Benchmark for NaP (P212121)

Volume: calculated: LAK 20.93 Å³/atom; HSE06 21.35 Å³/atom; r2SCAN+rVV10 20.73 Å³/atom; GGA-PBEsol 21.14 Å³/atom; r²SCAN 21.25 Å³/atom; MACE-MPA-0 (machine-learned potential) 21.34 Å³/atom | measured: 21.60 Å³/atom (diffraction)